Computed values

- Cs2AgBiCl6 double perovskite (space group Fm-3m): LDA volume 29 Å³ per atom; vs measured: volume = 31.43 Å³/atom (293 K, diffraction)
- Pd4SiGe (space group P-6m2): PBE (remark: doubtful: it includes the strain energy of another functional's geometry) formation energy -0.4 eV per atom
- Ni5Co6Cu (space group P3m1): EAM (force field) elastic constant C44 57.99 GPa
- AuPt (space group Pm-3m): PBE (remark: doubtful: it includes the strain energy of another functional's geometry) energy relative to the Pm structure 59.83 meV/atom
- TiSiO4 (space group Cmmm): RPBE volume 10 Å³ per atom
- A15 AuTa3, ε_biax = +1.5% in the (110) plane: SevenNet-0 (machine-learned potential) energy relative to the unstrained cell 4.706 meV/atom, mean in-plane stress, positive in tension 2.799 GPa
- Mg4As2O9 (space group P-3c1), ε_biax = -2.4% in the (0001) plane: PBE electron effective mass 0.40 electron masses
- LaB2O4Cl (space group P-1), at 8 GPa: PBEsol lattice constant a 4.156 Å, lattice constant b 6.461 Å, lattice constant c 7.663 Å, density 4.456 g/cm³, mean distance to the nearest neighbour 1.637 Å, shortest distance from La to its first shell of neighbours 2.358 Å; vs measured: LaB2O4Cl (P-1): a = 4.235, b = 6.622, c = 8.193 Å (diffraction, on the paper's own axes)
- AlY3N4 (space group R-3m): MACE-MPA-0 (machine-learned potential) shear modulus (Hill average) 83.94 GPa, Young's modulus (Hill average) 216.6 GPa, elastic constant C11 299.5 GPa, elastic constant C12 133.3 GPa, elastic constant C13 84.93 GPa, elastic constant C33 344.4 GPa
- zinc-blende BeO: PBEsol volume 7 Å³ per atom; vs measured: BeO (P63mc): volume = 6.90 Å³/atom (diffraction)
- AlInCu2O4 (space group C2/m), [001]–[010] shear strain: +3%: PBEsol mean distance to the nearest neighbour 1.884 Å, shortest distance from Cu to its first shell of neighbours 1.837 Å, longest distance from Cu to its first shell of neighbours 1.843 Å
- KRbCd2O3 (space group R-3m): MACE-MPA-0 (machine-learned potential) volume 30 Å³ per atom